{"formula": "Ag", "sg": "Fm-3m", "case": "at 15 GPa", "xc": "PBEsol", "unit-cell parameter a [Å]": 3.927, "volumetric mass density [g/cm³]": 11.83, "mean NN distance [Å]": 2.777, "shortest bond length from Ag to its first coordination sphere [Å]": 2.777, "longest Ag bond length in the first coordination shell [Å]": 2.777, "volumetric change [%]": -9.122, "lab value": "Ag (Fm-3m) at ambient pressure: a = 4.085 Å, density 10.49 g/cm³ (at STP)"}
{"formula": "θ-Al₂Cu", "case": "pressure: 3 GPa", "xc": "PBEsol", "unit-cell parameter a [Å]": 5.945, "c lattice constant [Å]": 4.790, "volumetric mass density [g/cm³]": 4.611, "mean NN distance [Å]": 2.490, "shortest bond length from Cu to its first coordination sphere [Å]": 2.395, "longest Cu bond length in the first coordination shell [Å]": 2.537, "lab value": "Al2Cu (I4/mcm) at ambient pressure: a = 6.06, c = 4.876 Å (powder XRD), density 4.35 g/cm³"}
{"formula": "Al₅Mo", "sg": "No. 182", "xc": "PBEsol", "unit-cell parameter a [Å]": 4.879, "c lattice constant [Å]": 8.827, "volumetric mass density [g/cm³]": 4.213, "mean NN distance [Å]": 2.738, "lab value": "a = 4.912, c = 8.86 Å (diffraction); Al5Mo (phase not stated): density 3.981 g/cm³ (X-ray)"}
{"formula": "rock-salt scandium monosulphide", "sg": "No. 225", "xc": "PBEsol", "unit-cell parameter a [Å]": 5.147, "volumetric mass density [g/cm³]": 3.752, "mean NN distance [Å]": 2.573, "shortest bond length from Sc to its first coordination sphere [Å]": 2.573, "longest Sc bond length in the first coordination shell [Å]": 2.573, "lab value": "a = 5.19 Å (NaCl type, 298 K), density 3.66 g/cm³ (NaCl type, 298 K)"}
{"formula": "MgGeN₂ (magnesium germanium nitride)", "sg": "No. 156", "xc": "r2SCAN", "unit-cell parameter a [Å]": 3.209, "c lattice constant [Å]": 5.352, "volumetric mass density [g/cm³]": 4.348, "mean NN distance [Å]": 1.873, "lab value": "MgGeN2 (Pna21): density 4.41 g/cm³ (X-ray density, X-ray powder diffraction)"}
{"formula": "cubic perovskite cesium cadmium tribromide", "xc": "r2SCAN", "unit-cell parameter a [Å]": 5.545, "volumetric mass density [g/cm³]": 4.724, "mean NN distance [Å]": 3.002, "lab value": "a = 5.33 Å (diffraction); CsCdBr3 (hexagonal, P63/mmc): density 4.77 g/cm³"}
{"formula": "Heusler Pd₂ScSn", "xc": "PBEsol", "unit-cell parameter a [Å]": 6.496, "volumetric mass density [g/cm³]": 9.123, "mean NN distance [Å]": 2.813, "lab value": "a = 6.509 Å (powder X-ray diffraction)"}
{"formula": "3R-calcium disilicide", "xc": "PBEsol", "unit-cell parameter a [Å]": 3.811, "c lattice constant [Å]": 15.68, "volumetric mass density [g/cm³]": 2.430, "mean NN distance [Å]": 2.624, "lab value": "a = 3.825, c = 15.882 Å (3-layer polytype, powder X-ray diffraction); CaSi2 (C12, R-3m): density 2.5 g/cm³"}
{"formula": "wurtzite carborundum", "case": "(0001) in-plane biaxial strain of -0.8%", "xc": "PBEsol", "unit-cell parameter a [Å]": 3.053, "c lattice constant [Å]": 5.059, "volumetric mass density [g/cm³]": 3.261, "mean NN distance [Å]": 1.873, "shortest bond length from C to its first coordination sphere [Å]": 1.873, "longest C bond length in the first coordination shell [Å]": 1.895, "lab value": "unstrained SiC (2H wurtzite, P63mc): density 3.2 g/cm³ (single crystal, X-ray density, X-ray diffraction); unstrained SiC (2H, P63mc): a = 3.08 Å (approximate value)"}
{"formula": "AlB2-type yttrium diboride", "xc": "PBEsol", "unit-cell parameter a [Å]": 3.273, "c lattice constant [Å]": 3.823, "volumetric mass density [g/cm³]": 5.173, "mean NN distance [Å]": 2.156, "shortest bond length from B to its first coordination sphere [Å]": 1.890, "longest B bond length in the first coordination shell [Å]": 1.890, "lab value": "a = 3.298 Å (AlB2 type), density 5.05 g/cm³ (AlB2 type, calculated from lattice parameters)"}
{"formula": "Bi₂CaMg₂", "sg": "No. 164", "xc": "PBEsol", "unit-cell parameter a [Å]": 4.732, "c lattice constant [Å]": 7.593, "volumetric mass density [g/cm³]": 5.713, "mean NN distance [Å]": 2.986, "lab value": "a = 4.733, c = 7.678 Å (CaAl2Si2 type, trigonal, 300 K, neutron powder diffraction), density 5.8 g/cm³ (Al2CaSi2 type, direct density measurement)"}
{"formula": "CaMg₂N₂ (calcium magnesium nitride)", "sg": "No. 164", "case": "(0001) in-plane biaxial strain of -1.6%", "xc": "PBEsol", "unit-cell parameter a [Å]": 3.470, "c lattice constant [Å]": 6.104, "volumetric mass density [g/cm³]": 3.045, "mean NN distance [Å]": 2.181, "shortest bond length from Ca to its first coordination sphere [Å]": 2.568, "longest Ca bond length in the first coordination shell [Å]": 2.568, "lab value": "unstrained CaMg2N2 (P-3m1): a = 3.54, c = 6.091 Å"}
{"formula": "zinc-blende cadmium(II) selenide", "sg": "No. 216", "xc": "PBEsol", "unit-cell parameter a [Å]": 6.090, "volumetric mass density [g/cm³]": 5.629, "mean NN distance [Å]": 2.637, "shortest bond length from Se to its first coordination sphere [Å]": 2.637, "longest Se bond length in the first coordination shell [Å]": 2.637, "lab value": "a = 6.05 Å (cubic, 300 K), density 5.74 g/cm³ (zincblende, 300 K)"}
{"formula": "B₂NP", "sg": "No. 122", "case": "(110) in-plane biaxial strain of +0.5%", "xc": "PBEsol", "unit-cell parameter a [Å]": 4.112, "c lattice constant [Å]": 8.111, "volumetric mass density [g/cm³]": 3.225, "mean NN distance [Å]": 1.708, "shortest bond length from N to its first coordination sphere [Å]": 1.633, "longest N bond length in the first coordination shell [Å]": 1.638}
{"formula": "As₂CaPd₂", "sg": "No. 139", "xc": "r2SCAN", "unit-cell parameter a [Å]": 4.302, "c lattice constant [Å]": 10.25, "volumetric mass density [g/cm³]": 7.053, "mean NN distance [Å]": 2.650, "lab value": "a = 4.282, c = 10.088 Å (ThCr2Si2-type, collapsed tetragonal, powder XRD)"}
{"formula": "YNi₂B₂C (yttrium nickel borocarbide)", "sg": "No. 139", "xc": "PBEsol", "unit-cell parameter a [Å]": 3.503, "c lattice constant [Å]": 10.32, "volumetric mass density [g/cm³]": 6.292, "mean NN distance [Å]": 1.846, "lab value": "a = 3.529, c = 10.538 Å (300 K)"}